## LiCaAs (P63/mmc)
DFT (PBEsol) results
wavenumber of the lowest-lying optical phonon at the Brillouin zone centre (negative if imaginary): 58.02 cm⁻¹

## tetragonal Ir₄CuAl₃ (P4/mmm)
optB86b-vdW results
mean density of states in a window of roughly ±0.2 eV centred on E_F: 0.353 states/eV per atom

## CaPt3Ga4 (P4/mmm)
HSE06 hybrid DFT results
mean density of states in a window of roughly ±0.2 eV centred on E_F: 0.369 states/eV per atom
G_H: 13.49 GPa
Young's modulus (Voigt–Reuss–Hill average): 38.80 GPa
C11: 114.6 GPa
C12: 88.21 GPa
C13: 112.2 GPa

## tetragonal Ag₂GeSn (P4/mmm)
HSE06 hybrid DFT results
computed E_gap: 0.00 eV

## orthorhombic Cd₂Hg₃S₃Se₂ (Imm2)
r2SCAN+D3(BJ) results
volume: 26.7 Å³/atom

## hexagonal CsGdO₂ (P6₃/mmc)
MACE-MPA-0 (machine-learned potential) results
wavenumber of the lowest-lying optical phonon at the Brillouin zone centre (negative if imaginary): 34.51 cm⁻¹

## monoclinic Hg₂MgZn₃S₆ (Cm), +2.25% shear strain between [001] and [010]
DFT (PBEsol) results
computed E_g (direct): 0.784 eV

## orthorhombic Ga₃AlNAs₃ (Pmm2)
HISS results
volume: 19.1 Å³/atom

## SnMoO4 (I41md)
optB86b-vdW results
remark: not the ground state
total magnetic moment per atom: 0.32 μ_B/atom

## AlB2-type CaSi₂, at 10 GPa
MACE-MPA-0 (machine-learned potential) results
volume: 18.0 Å³/atom
experimental value: CaSi2 (P-3m1) at ambient pressure: volume = 22.25 Å³/atom (diffraction)

## orthorhombic Ti₂W₂C₃ (Imm2)
r2SCAN meta-GGA results
ρ(300 K): 42.5 μΩ·cm

## trigonal KCu₃SSe (P3m1)
r2SCAN meta-GGA results
density: 3.875 g/cm3
mean NN distance: 2.379 Å
length of lattice vector a: 5.178 Å
c: 6.288 Å
K-site bond length averaged over the 6 nearest neighbours: 3.341 Å